## SbGaAlP3 (Imm2)
DFT-PBEsol results
formation energy: -0.06 eV per atom

## WPtSe4 (P2/m)
DFT-PBE results
remark: doubtful: it includes the strain energy of another functional's geometry
formation energy: -0.20 eV per atom

## Ag3Cu3Sn2 (Amm2)
DFT-PBE results
formation energy: 0.06 eV per atom

## GaAl3As3Bi (R3m)
DFT-r2SCAN results
formation energy: -0.37 eV per atom

## TiReSe4 (P21/m)
MACE-MPA-0 (machine-learned potential) results
remark: doubtful: it includes the strain energy of another functional's geometry
formation energy: -0.67 eV per atom

## RuCo3Ni (R3m)
DFT (LDA) results
remark: doubtful: it includes the strain energy of another functional's geometry
formation energy: 0.17 eV per atom

## B2 TiRu (Pm-3m)
DFT-PBEsol results
formation energy: -0.74 eV per atom
experiment: formation enthalpy -154 kJ/mol, or -0.7981 eV/atom (calorimetry)

## KYAu10 (P6/mmm)
PET-OMAD-S (machine-learned potential) results
formation energy: -0.25 eV per atom

## SnSi5C2Ge4 (Cm)
DFT-PBEsol results
remark: doubtful: it includes the strain energy of another functional's geometry
formation energy: 0.24 eV per atom

## GaAl6SbAs6 (Cm)
DFT-PBEsol results
formation energy: -0.36 eV per atom

## NiAuSn8 (C222)
RPBE results
remark: doubtful: it includes the strain energy of another functional's geometry
formation energy: -0.02 eV per atom

## tetragonal Bi2Pd
DFT-PBE results
remark: doubtful: it includes the strain energy of another functional's geometry
formation energy: -0.19 eV per atom

## Sc3Y3AlN7 (Cm)
DFT-PBEsol results
formation energy: -1.79 eV per atom

## Mo2MnSi (Fm-3m)
MACE-MPA-0 (machine-learned potential) results
remark: not the ground state
formation energy: -0.15 eV per atom

## Li3Cl2Br (P-6m2)
MS2 results
formation energy: -1.80 eV per atom

## GaB3N2Sb2 (Cm)
PBE+D3(BJ) results
formation energy: 0.03 eV per atom

## In2SeS, sheet
PET-MAD-S 1.6 (machine-learned potential) results
formation energy: -0.68 eV per atom

## W2MoSi6 (C222)
r2SCAN+rVV10 results
formation energy: -0.33 eV per atom

## MoSSe (P-6m2)
PET-OMat-S (machine-learned potential) results
remark: doubtful: it includes the strain energy of another functional's geometry
formation energy: -0.75 eV per atom

## ZrSnS2Se2, sheet
DFT (LDA) results
formation energy: -0.87 eV per atom

## In5Te3S2 (I4/mmm)
PET-MAD-S 1.6 (machine-learned potential) results
formation energy: -0.44 eV per atom

## Mg6AuAg (P4/mmm)
DFT-PBEsol results
formation energy: -0.22 eV per atom

## chromatite (CaCrO4)
LAK results
remark: doubtful: it includes the strain energy of another functional's geometry
formation energy: -2.50 eV per atom
experiment: formation enthalpy -1379.1 kJ/mol (single crystal, 298 K)

## Ba2PbSnF8 (P4mm)
MS2 results
remark: doubtful: it includes the strain energy of another functional's geometry
formation energy: -3.10 eV per atom

## RuPd2NiSi8 (Cm)
DFT-PBE results
formation energy: -0.29 eV per atom

## CaHfPd4P4 (C2/m)
DFT-r2SCAN results
formation energy: -0.78 eV per atom

## CuIn5O8 (F-43m)
MACE-MPA-0 (machine-learned potential) results
formation energy: -1.51 eV per atom

## ZrNbAg2 (Amm2)
PET-OMat-S (machine-learned potential) results
formation energy: 0.13 eV per atom

## epsilon-FeSi (P213)
DFT-PBEsol results
formation energy: -0.63 eV per atom
experiment: formation enthalpy -19 kcal/mol (298 K)

## MnI2O7 (Cmcm)
PBE+U results
formation energy: -1.05 eV per atom

## Nb2TiVO8 (Cm)
DFT (LDA) results
formation energy: -2.94 eV per atom

## La2Ag4SnGa (R-3m)
DFT (LDA) results
formation energy: -0.36 eV per atom